Simulation summary

We ran PBE+D3(BJ) on NaI₃ (space group No. 139) and found that its density is 4.476 g/cm³, its mean distance to the nearest neighbour is 3.167 Å, its lattice constant a is 4.478 Å, its lattice constant c is 14.94 Å and its mean distance from the Na site to its 4 nearest neighbours is 3.167 Å.

We ran DFT (PBE) on RbGaSiO4 (space group P63) and found that its density is 3.643 g/cm³, its mean distance to the nearest neighbour is 1.873 Å, its lattice constant a is 5.359 Å, its lattice constant c is 9.065 Å and its mean distance from the Ga site to its 4 nearest neighbours is 1.847 Å.

We ran r2SCAN meta-GGA on InScAl₂S₆ (space group No. 8) and found that its density is 3.227 g/cm³, its mean distance to the nearest neighbour is 2.362 Å, its lattice constant a is 15.68 Å, its lattice constant b is 3.753 Å, its lattice constant c is 7.247 Å and its β of the conventional cell is 101.4 °.

We ran DFT (PBEsol) on La2MnTi3O10 (space group I-4m2) and found that its density is 5.380 g/cm³, its mean distance to the nearest neighbour is 1.975 Å, its lattice constant a is 3.823 Å, its lattice constant c is 26.88 Å and its mean distance from the Mn site to its 4 nearest neighbours is 2.057 Å.

We ran DFT (PBE) on NaNbS₂ (space group No. 194) and found that its density is 4.149 g/cm³, its mean distance to the nearest neighbour is 2.587 Å, its lattice constant a is 3.426 Å, its lattice constant c is 14.18 Å and its mean distance from the S site to its 7 nearest neighbours is 2.724 Å. In experiments on it, a = 3.366, c = 14.52 Å (diffraction).

We ran PBE+D3(BJ) on In4Te3 (space group R-3m) and found that its density is 6.671 g/cm³, its mean distance to the nearest neighbour is 3.067 Å, its lattice constant a is 4.329 Å, its lattice constant c is 38.75 Å and its mean distance from the In site to its first shell of neighbours is 3.099 Å.

When orthorhombic GeS is calculated with rev-vdW-DF2, the density is 4.155 g/cm³, the mean distance to the nearest neighbour is 2.458 Å, the lattice constant a is 10.60 Å, the lattice constant b is 3.685 Å, the lattice constant c is 4.284 Å and the mean distance from the S site to its 3 nearest neighbours is 2.464 Å. Measurements on it find a density of 4.2 g/cm³ (orthorhombic, B16 type) and a = 10.47, b = 3.641, c = 4.297 Å (diffraction, on the paper's own axes).

When Li₂YBiS₄ (space group No. 12) is calculated with DFT (PBEsol), the density is 4.517 g/cm³, the mean distance to the nearest neighbour is 2.703 Å, the lattice constant a is 12.46 Å, the lattice constant b is 3.890 Å, the lattice constant c is 6.787 Å and the β of the conventional cell is 100.4 °.

We ran DFT (PBEsol) on Mg₃Cu₅O₈ (space group No. 6) and found that its density is 4.736 g/cm³, its mean distance to the nearest neighbour is 1.938 Å, its lattice constant a is 7.353 Å, its lattice constant b is 3.247 Å, its lattice constant c is 7.622 Å and its β of the conventional cell is 92.12 °.

We ran DFT (PBEsol) on HfTaTiSi₆ (space group No. 3) and found that its density is 7.229 g/cm³, its mean distance to the nearest neighbour is 2.580 Å, its lattice constant a is 4.777 Å, its lattice constant b is 6.648 Å, its lattice constant c is 4.792 Å and its β of the conventional cell is 119.7 °.

We ran DFT (PBE) on GeO2 (space group P43212) and found that its density is 3.671 g/cm³, its mean distance to the nearest neighbour is 1.765 Å, its lattice constant a is 5.092 Å, its lattice constant c is 7.300 Å and its mean distance from the Ge site to its 4 nearest neighbours is 1.767 Å. Experiment gives it a = 4.99, c = 7.06 Å (α-cristobalite type). Experiment gives GeO2 (amorphous) a density of 3600 kg/m³.

We ran PBE+D3(BJ) on TaMo₂ReS₈ (space group No. 187) and found that its density is 6.407 g/cm³, its mean distance to the nearest neighbour is 2.413 Å, its lattice constant a is 3.205 Å, its lattice constant c is 23.77 Å and its mean distance from the Ta site to its 6 nearest neighbours is 2.445 Å.

When Cu₆FeGeS₈ (space group No. 216) (-2.4% biaxial strain in the (001) plane) is calculated with DFT (PBEsol), the density is 4.644 g/cm³, the mean distance to the nearest neighbour is 2.217 Å, the shortest distance from Fe to its first shell of neighbours is 2.169 Å, the longest distance from Fe to its first shell of neighbours is 2.169 Å and the strain normal to the (001) plane is 3.456 %.

We ran rev-vdW-DF2 on ordered TiS₀.₂₅Te₁.₇₅ (space group No. 6) and found that its density is 5.942 g/cm³, its mean distance to the nearest neighbour is 2.687 Å, its lattice constant a is 6.374 Å, its lattice constant b is 3.692 Å, its lattice constant c is 13.41 Å and its β of the conventional cell is 98.65 °.

When TaSTe (space group No. 160) is calculated with PBE+D3(BJ), the density is 8.624 g/cm³, the mean distance to the nearest neighbour is 2.574 Å, the lattice constant a is 3.464 Å, the lattice constant c is 18.93 Å and the mean distance from the Ta site to its 6 nearest neighbours is 2.629 Å.

We ran DFT (PBEsol) on CoMnP (space group Pnma) and found that its density is 7.403 g/cm³, its mean distance to the nearest neighbour is 2.230 Å, its lattice constant a is 5.772 Å, its lattice constant b is 3.413 Å, its lattice constant c is 6.597 Å and its shortest distance from Co to another atom is 2.159 Å. Experimentally, it has a = 5.96, b = 3.49, c = 6.717 Å (diffraction, on the paper's own axes).